PBEsol gives Si3C (space group R3m, rhombohedral) (at p = 2.5 GPa) a density of states N(E) averaged over approximately EF ± 0.2 eV of 0.229 states/eV per atom, a mean Fermi velocity ⟨vF⟩ of 8.442 10⁵ m/s, a Drude plasma energy ħω_p averaged over directions of 5.753 eV, a Drude plasma frequency for light polarized in the basal plane of 5.976 eV, a free-carrier plasma energy in the c direction of 5.278 eV and a bulk resistivity × MFP, directional mean of 13.36 10⁻¹⁶ Ω m².
PBEsol gives Cd3ZnSe4 (space group R3m) (remark: without LO-TO splitting) a highest optical phonon frequency at Γ of 221 cm⁻¹.
PBEsol gives W2GaC (space group P63/mmc) a V/N of 13.1 Å^3/atom.
PBEsol predicts that LaY4Ta2O12 (space group Cm, monoclinic) has a V/N of 13.6 Å^3/atom.
PBEsol predicts that InAsO4 (space group Cmcm) has an isotropically averaged refractive index n(λ → ∞) of 1.952.
r2SCAN+rVV10 predicts that alpha-GeS has a calculated energy band gap of 1.28 eV. In experiments on it, the band gap is 1.74 eV (orthorhombic, 4.2 K).
WC predicts that ZrTaV2Ge2 (space group P4mm, tetragonal) has a density of states N(E) averaged over approximately EF ± 0.2 eV of 0.435 states/eV per atom.
r²SCAN gives La2NbAsO8 (space group I-4m2, tetragonal) ((100)-plane biaxial strain: +2%, cell clamped out of plane) a static dielectric constant ε0 of 13.2.
r²SCAN gives MnIn12 (space group Im-3, cubic) a ΔEf of 0.00 eV per atom.
PBEsol predicts that HfSi3O8 (space group C2/m, monoclinic) (remark: without LO-TO splitting) has a highest optical phonon frequency at Γ of 877 cm⁻¹.
SCAN+rVV10 gives hexagonal InGaO3 a V/N of 11.5 Å^3/atom. In experiments on InGaO3 (P63/mmc), the volume is 11.42 Å³/atom (diffraction).
MACE-MPA-0 (machine-learned potential) predicts that Sr2Au4ZnGaIn2 (space group C222, orthorhombic) has a VRH shear modulus G of 13.57 GPa, a Young's modulus (Voigt–Reuss–Hill average) of 37.54 GPa, a Poisson's ratio from the Hill-averaged bulk and shear moduli of 0.383, a longitudinal sound speed in the polycrystalline material of 2.787 km/s, an aggregate shear-wave velocity VS of 1.214 km/s and a Debye characteristic temperature from elastic data of 141.6 K.
WC predicts that In4Te3N (space group Pm-3m, cubic) (remark: doubtful: it includes the strain energy of another functional's geometry) has an E_mix (ref. InTe and InN, both Fm-3m) of 480.6 meV/atom.
LDA predicts that TiRhCoNi (space group Pmmm) has a magnetic moment of 0.27 Bohr magnetons per atom.
PBEsol predicts that HfTiZn2 (space group P4mm, tetragonal) has a bulk modulus B of 113 GPa.
PBEsol gives YNi2P2 (space group P-3m1, trigonal) (lattice fixed to that of ScNi2P2) a room-temperature resistivity of 19.1 uOhm cm.